1. (10-10)-oriented wurtzite gallium(III) nitride surface (P6_3mc), film thickness 8.3 Å: HSE06@PBE electron affinity 3.68 eV [experimental value: electron affinity = 4.06 eV ((10-10) face, scanning tunnelling spectroscopy in vacuum)]
2. (0001)-oriented 4H-germanium surface, film thickness: 13.3 Å, termination: H: HSEsol electron affinity 4.07 eV
3. (11-20)-oriented Ga2AlP2As surface (P3m1), film thickness 5.9 Å: PBE+D3 electron affinity 4.94 eV
4. (10-10)-oriented wurtzite lithium iodide surface, film thickness 7.9 Å: TPSS electron affinity 1.89 eV [experimental value: LiI (Fm-3m): electron affinity = 1.4 eV]
5. InCl (indium(I) chloride) (Cmcm), (001) facet, film thickness 13.4 Å: HSE06@PBE electron affinity 3.09 eV
6. (10-10)-oriented Al6C3SeS2 surface (P31m), film thickness 10.4 Å: PBE electron affinity 3.07 eV
7. ScIn2AlN4, thin (010)-oriented layer, with a thickness of about 8 Å, orientation given in the ordered crystal's own axes: PBEsol electron affinity 3.72 eV
8. Mg3ICl5 (P31m), free-standing 2D crystal, 1L nanosheet: LDA electron affinity 2.36 eV